Computed values

Q: What does SevenNet-l3i5 (machine-learned potential) give for ordered Hf0.25Zr0.75C (C2/m) ((010) plane strained biaxially by +1.5%)?
A: The atomic volume is 13.3 Å3/atom.

Q: What does PET-OMat-S (machine-learned potential) give for AuCdPb8 (C222)?
A: The atomic volume is 30.9 Å3/atom.

Q: What does DFT-LDA give for GeSi3 (R3m) (-2% biaxial strain in the (0001) plane)?
A: The atomic volume is 19.4 Å3/atom.

Task: estimate the DFT (PBE) result for tetragonal perovskite lead(II) titanate ((110) plane strained biaxially by -1.2%).
Answer: atomic volume 13.7 Å3/atom
Measurements on unstrained PbTiO3 (P4mm) find a volume of 12.63 Å³/atom (diffraction).

Task: estimate the PET-OMAD-S (machine-learned potential) result for Rb2Au2Zr2PN3 (Fmm2).
Answer: atomic volume 24.9 Å3/atom

Task: estimate the DFT (PBEsol) result for ordered Cd0.75Zn0.25Se (P3m1).
Answer: atomic volume 26.6 Å3/atom

Task: estimate the DFT-LDA result for InBN2 (P-6m2).
Answer: atomic volume 14.1 Å3/atom

Task: estimate the SevenNet-0 (machine-learned potential) result for MnP-type iron monoarsenide (remark: doubtful: it relaxed to a cell whose proportions differ from the given one's by over 8%).
Answer: atomic volume 13.4 Å3/atom
In experiments on FeAs (Pnma), the volume is 13.81 Å³/atom (diffraction).